Calculated properties

With PBE+D3(BJ), we obtain for hexagonal LiBaP (P-62m, #189) (+0.8% (0001) biaxial strain) an energy relative to the unstrained structure of 0.613 meV/atom and an average in-plane normal stress (+ tensile, − compressive) of 0.481 GPa.
With PBE, we obtain for monoclinic CoPdNi2 (C2/m, #12) (ε = +2% along [100], all other strain components zero) a net magnetization of 0.87 Bohr magnetons per atom.
Calculations on Ga2HfZrP4F2 (Imm2) (at 8 GPa) with PBEsol yield a volumetric mass density of 6.213 g/cc, a mean nearest-neighbour distance of 2.240 Å, a longest F–neighbour distance in the first coordination sphere of 2.313 Å and a relative volume change of -18.79 %.
With PBE, we obtain for orthorhombic Ag3Cu3SnP (Pmm2, #25) a calculated band gap of 0.00 eV.
Calculations on trigonal LuYAl2O6 (P-3m1, #164) with r2SCAN (remark: doubtful) yield a calculated band gap of 4.50 eV.
With PBE, we obtain for spinel magnesium indium oxide (Fd-3m, #227) a lowest optical phonon frequency at Γ (imaginary shown as negative) of 82.20 1/cm.
Calculations on trigonal Cu2ScAlO4 (P-3m1, #164) with rSCAN yield a ΔH_f of -2.36 eV per atom.
With PBE, we obtain for cubic WNi2Al (Fm-3m, #225) (using the TiNi2Al cell parameters) (remark: without LO-TO splitting) a highest-frequency Γ mode without LO–TO splitting of 301 1/cm.
Calculations on rhombohedral Cs4TlNbBr12 (R-3m, #166) with optB88-vdW yield a volume of 35.8 Å³/atom.
Calculations on Zn2Cd2SeTe3 (R3m) (-3.6% biaxial strain in the (0001) plane, other dimensions held) with PBE yield an energy relative to the unstrained structure of 27.43 meV/atom and an average in-plane normal stress (+ tensile, − compressive) of -4.069 GPa.
Calculations on orthorhombic TaLi2 (Cmmm, #65) with MACE-MPA-0 (machine-learned potential) (remark: without LO-TO splitting) yield a highest-frequency Γ mode without LO–TO splitting of 361 1/cm.
Calculations on monoclinic InAl3As2P2 (C2, #5) with PBEsol yield a ΔH_f of -0.43 eV per atom.
With PET-OMat-S (machine-learned potential), we obtain for MgZnO2 (Pmmn) (-2% biaxial strain in the (010) plane) a volume of 9.7 Å³/atom.
Calculations on orthorhombic LiC (Immm, #71) (+1% (010) biaxial strain) with PBEsol yield a cell parameter a of 3.609 Å, a unit cell dimension b of 4.801 Å, a c-axis lattice parameter of 5.359 Å, a volumetric mass density of 1.356 g/cc, a mean nearest-neighbour distance of 1.722 Å and a distance from carbon to the closest atom in its first coordination shell of 1.259 Å. As measured, LiC (Immm) has a = 3.656, b = 4.834, c = 5.442 Å (single crystal, powder X-ray diffraction, on the paper's own axes). As measured, unstrained LiC (orthorhombic, Immm) has a density of 1.31 g/cm³ (X-ray).
Calculations on rhombohedral Zn2InSc3O8 (R-3m, #166) with SCAN (remark: doubtful) yield a hole effective mass (harmonic mean over directions) of 1.629 m_0.
Calculations on trigonal Zn5HgSe5Te (P3m1, #156) with PET-OMat-S (machine-learned potential) yield a Hill shear modulus of 22.21 GPa, a Hill Young's modulus E_H of 57.95 GPa, an elastic constant C11 of 78.07 GPa, an elastic constant C12 of 35.94 GPa, an elastic constant C13 of 30.20 GPa and an elastic constant C33 of 96.91 GPa.